We ran WC on the (010) LiCoF4 surface [P2_1/c] (film thickness 4.8 Å) (remark: not the ground state) and found that its ionization energy is 7.47 eV.
When the (001) surface of Hg [Im-3m] (3.8 Å film) is calculated with DFT (PBE), the ionization energy is 5.50 eV.
We ran DFT-LDA on the (0001) hexagonal Y2O3 surface [P-3m1] (film thickness 11.6 Å) and found that its ionization energy is 6.68 eV.
We ran r2SCAN+D3(BJ) on a two-dimensional (2D) nanosheet of CNH6F [R3m] (1L) (remark: doubtful) and found that its ionization energy is 8.21 eV.
We ran HSE06 hybrid DFT on a two-dimensional (2D) nanosheet of MoS2 and found that its ionization energy is 6.30 eV.
When the (001) orthorhombic Bi2Se3 surface (film thickness 5.7 Å) is calculated with HSE06@PBE, the ionization energy is 5.57 eV.
We ran DFT (PBE) on a substitutional bismuth impurity at the platinum site in a sheet of PtTe2 (1 of 12 replaced) and found that its ionization energy is 4.78 eV.
We ran r2SCAN+rVV10 on the (010) ordered LiGa0.5Al0.5O2 surface [C2/m] (film thickness 5.7 Å) and found that its ionization energy is 6.46 eV.
We ran DFT (PBEsol) on the (11-20) ordered CdS0.5Se0.5 surface [R3m] (film thickness 8.4 Å) and found that its ionization energy is 5.84 eV.
When the (110) GaSb-I surface (film thickness 17.6 Å) is calculated with DFT (PBEsol), the ionization energy is 4.49 eV. In the lab, it shows an ionisation energy of 4.76 eV (single crystal, (110) face, photoelectric threshold).
We ran HSE06+D3(BJ)-ATM on the (100) surface of LaAgOS [P4/nmm] (16.4 Å film) and found that its ionization energy is 4.51 eV.
We ran PBEsol+D3(BJ) on the (110) surface of AgAlTe2 [I-42d] (8.8 Å film) and found that its ionization energy is 5.22 eV.
We ran DFT (PBE) on the (110) LT-TiPtGe surface (film thickness 12.5 Å) and found that its ionization energy is 4.24 eV.
When a sheet of Sb2Se3 [Pnma] (1 layer) is calculated with PBE+D3(BJ), the ionization energy is 5.17 eV. Measurements on Sb2Se3 (orthorhombic, Pbnm setting, Pnma) find an ionisation energy of 5.13 eV ((100) face, XPS valence band edge and secondary electron cut-off).
When the (11-20) MgScAlO4 surface [R3m] (film thickness 6.5 Å) is calculated with DFT (PBE), the ionization energy is 5.76 eV.
When the (010) ScAlGaN3 surface [C2/c] (film thickness 13.9 Å) is calculated with DFT (PBE), the ionization energy is 4.15 eV.
We ran r2SCAN meta-GGA on the (010) PbSO3 surface [P2_1/m] (film thickness 8.1 Å) and found that its ionization energy is 6.21 eV.
When the (11-20) rhombohedral GeSe surface [R3m] (film thickness 15.7 Å) is calculated with HSE06@PBE, the ionization energy is 4.90 eV. In experiments on GeSe (orthorhombic (GeS-type, Pnma)), the ionisation energy is 5.47 eV (photoemission).
We ran WC on the (001) surface of Ga2Al2GeO8 [C2/m] (7.6 Å film) and found that its ionization energy is 6.75 eV.
When the (10-10) α-NaFeO2-type KBiS2 surface (film thickness 7.2 Å) is calculated with DFT (PBE), the ionization energy is 4.36 eV.
We ran DFT-LDA on a two-dimensional (2D) nanosheet of ordered GaSe0.75S0.25 [Cm] (1L) (remark: doubtful) and found that its ionization energy is 5.92 eV.
When the (001) surface plane of cerussite (PbCO3) [Pnma] (film thickness 17.1 Å) is calculated with SCAN, the ionization energy is 6.30 eV.
We ran vdW-DF on a two-dimensional (2D) nanosheet of Pd3P2S8 [P-3m1] (1L) and found that its ionization energy is 6.32 eV.
We ran MS2 on a two-dimensional (2D) nanosheet of 1T-SnSe2 [P-3m1] (1L) and found that its ionization energy is 6.17 eV.